DFT results

Compound	Space group	Case	experimental value	Method	Remark	Result
rock-salt AgCl	Fm-3m	at 2 GPa	AgCl (Fm-3m) at ambient pressure: band gap = 3.2 eV (indirect)	DFT (r2SCAN)	-	calculated VBM–CBM gap 1.42 eV
LiPb2Sn	Fm-3m, no. 225	-	-	DFT (r2SCAN)	-	minimum optical phonon frequency ω_min at the Γ point (imaginary modes negative) 47.35 cm-1
zinc-blende ZnSe	F-43m	+0.75% biaxial strain in the (001) plane	unstrained ZnSe (zincblende, F-43m): electron mass = 0.17 m_e (300 K, density-of-states)	PW91	-	average electron effective mass 0.09 m₀
ordered Si0.5Sn0.5	P63mc, no. 186	(0001) biaxial strain, ε = +0.75%	-	DFT (PBEsol)	without LO-TO splitting	highest Γ-point phonon frequency 336 cm-1
ordered Ga0.5Al0.5As	P3m1, no. 156	[0001] axis strained by +3.6%, remaining dimensions unchanged	-	DFT (PBEsol)	-	E(ε) − E(0) 13.08 meV atom⁻¹; σ_uniaxial (tensile > 0) 4.942 GPa
antifluorite Li2O	-	P = 2.5 GPa	-	DFT (PBEsol)	-	Poisson's ratio (Voigt–Reuss–Hill average) 0.178; aggregate compressional wave velocity V_P 9.638 km s⁻¹; transverse sound velocity v_t of the polycrystalline aggregate 6.032 km s⁻¹; Debye characteristic temperature from elastic data 996.8 K
WB	P-6m2, no. 187	-	-	DFT-LDA	-	DOS within ~0.2 eV of E_F 0.835 states/eV per atom; mean carrier speed at the Fermi energy 4.372 10⁵ m/s
hcp Re	-	(0001) biaxial strain, ε = +1.2%	unstrained Re (P63/mmc): volume = 14.71 Å³/atom (diffraction)	EAM (force field)	-	volume per atom 14.9 Å^3/atom
RuCuAl4	I422, no. 97	-	-	DFT (PBE)	-	DOS within ~0.2 eV of E_F 0.489 states/eV per atom
rutile SnO2	P42/mnm	-2% biaxial strain in the (001) plane	-	rigid-ion Morse (force field)	-	minimum optical phonon frequency ω_min at the Γ point (imaginary modes negative) 148.8 cm-1
AlBN2	R3m, no. 160	(0001) biaxial strain, ε = +1.6%	-	GW (G₀W₀@PBE)	-	calculated minimum direct band gap 5.524 eV
Ni3Si	Pm-3m, no. 221	-0.8% [110] uniaxial strain	unstrained Ni3Si (Pm-3m): band gap = 0 eV (metallic, no gap)	DFT (PBEsol)	-	calculated VBM–CBM gap 0.00 eV
TiNbC	P3m1, no. 156	-	-	DFT (PBE)	-	DOS within ~0.2 eV of E_F 0.999 states/eV per atom; mean carrier speed at the Fermi energy 2.547 10⁵ m/s
InB3P4	P-4m2, no. 115	-	-	DFT (PBEsol)	-	DOS within ~0.2 eV of E_F 0.096 states/eV per atom; Voigt–Reuss–Hill shear modulus 82.23 GPa; Young's modulus (Voigt–Reuss–Hill average) 203.7 GPa; elastic stiffness constant C11 233.9 GPa; elastic stiffness constant C12 66.93 GPa; elastic stiffness constant C13 78.40 GPa
BN	F-43m	-	BN (hexagonal (h-BN), P63/mmc): smallest direct gap = 6.45 eV (film, doped, 300 K, photocurrent excitation spectroscopy)	BLYP	-	calculated minimum direct band gap 8.807 eV
rocksalt BaS	Fm-3m, no. 225	(001) biaxial strain, ε = +1%	-	DFT (PBEsol)	-	Poisson's ratio (Voigt–Reuss–Hill average) 0.251; aggregate compressional wave velocity V_P 4.223 km s⁻¹; transverse sound velocity v_t of the polycrystalline aggregate 2.436 km s⁻¹; Debye characteristic temperature from elastic data 252.5 K
matlockite-type CaFCl	-	-	volume = 17.23 Å³/atom (diffraction)	DFT-LDA	-	volume per atom 15.8 Å^3/atom
Ni2AgIn	Fm-3m	-	-	DFT (PBE)	doubtful: it includes the strain energy of another functional's geometry	formation energy 0.04 eV/atom
ordered CdTe0.25Se0.75	Cm, no. 8	-	-	DFT (PBEsol)	-	density ρ 5.694 g/cm³; mean distance to the closest neighbouring atom 2.660 Å; lattice parameter a 16.18 Å; b lattice parameter 4.383 Å; c-axis length 7.570 Å; lattice parameter β (conventional cell) 117.9 °
Lu2ZrB6	R-3m	-	-	DFT (PBEsol)	-	calculated VBM–CBM gap 0.00 eV
double perovskite Ba2MgWO6	Fm-3m	-	-	DFT (PBEsol)	-	minimum optical phonon frequency ω_min at the Γ point (imaginary modes negative) 117.5 cm-1; average lattice thermal conductivity at room temperature 6.220 W m-1 K-1; average lattice thermal conductivity of the isotopically pure crystal at room temperature 6.290 W m-1 K-1
Ga2YN3	I-4m2	-	-	PET-OMAD-S (machine-learned potential)	-	compression modulus 148 GPa
TiTaW2	P4/mmm, no. 123	-	-	DFT (PBEsol)	-	compression modulus 233 GPa
ordered Mg0.5Zn0.5Se	P3m1, no. 156	-	-	SevenNet-l3i5 (machine-learned potential)	-	formation energy -0.97 eV/atom
wurtzite ZnO	P63mc	-1% biaxial strain in the (0001) plane	unstrained ZnO (wurtzite, P63mc): band gap = 3.38 eV	HSE06@PBE	-	calculated VBM–CBM gap 2.58 eV
WSi	Pm-3m, no. 221	-	-	PET-OMAD-S (machine-learned potential)	without LO-TO splitting	highest Γ-point phonon frequency 301 cm-1
Ti2CSn MAX phase	P63/mmc, no. 194	-2% [0001] uniaxial strain	-	DFT (PBEsol)	-	average strain perpendicular to the loading direction 0.449 %
ZrScNi4Si4	Cmmm, no. 65	-	-	DFT-LDA	-	volume per atom 13.1 Å^3/atom
ordered Ge0.75Si0.25	P3m1, no. 156	(0001) biaxial strain, ε = -3%	-	rSCAN	-	calculated minimum direct band gap 0.664 eV
hexagonal H2CdO2	-	-	-	PBE+D3(BJ)	-	hole conductivity effective mass (directional harmonic mean) 1.167 m₀; Voigt–Reuss–Hill shear modulus 23.08 GPa; Young's modulus (Voigt–Reuss–Hill average) 59.60 GPa; elastic stiffness constant C11 108.4 GPa; elastic stiffness constant C12 52.91 GPa
B2NP	P-4m2, no. 115	(001) biaxial strain, ε = -0.5%	-	DFT (PBEsol)	-	hole conductivity effective mass (directional harmonic mean) 0.294 m₀; Voigt–Reuss–Hill shear modulus 215.3 GPa; Young's modulus (Voigt–Reuss–Hill average) 498.9 GPa; elastic stiffness constant C11 538.6 GPa; elastic stiffness constant C12 55.02 GPa
HfRuTi2N4	P4mm, no. 99	-	-	DFT (PBE)	doubtful: it includes the strain energy of another functional's geometry	formation energy -1.13 eV/atom